Simulation summary

Rb2CaH4 (space group I4/mmm)
functional: WC
average volume per atom: 20.6 Å3/atom
experiment: volume 21.57 Å³/atom (diffraction)

Si2SeCTe5 (space group P3m1), at 1 GPa
functional: rev-vdW-DF2
average volume per atom: 24.0 Å3/atom

α-LiIO3
functional: MACE-MPA-0+D3(BJ) (machine-learned potential)
average volume per atom: 12.9 Å3/atom
experiment: volume 13.44 Å³/atom (diffraction)

Sn2TiTaO6 (space group Pmm2), +1% biaxial strain in the (001) plane
functional: GGA-PBEsol
average volume per atom: 12.9 Å3/atom